compound, symmetry, method, e-ph resistivity at 300 K (I ∥ ab) [μΩ-cm], phonon-induced electrical resistivity in the c direction at 300 K [μΩ-cm], dimensionless electron–phonon coupling λ_el-ph, 300 K electron mean free path [nm], lab value
tungsten phosphide (WP), "P-6m2, no. 187", r²SCAN, 12.54, 7.548, 0.311, 10.64, "WP (Pnma): electron–phonon coupling constant = 0.453 (single crystal, by McMillan's formula, McMillan formula); WP (orthorhombic MnP-type (B31), Pnma): resistivity = 40 μΩ cm (single crystal, 295 K, four-probe resistivity)"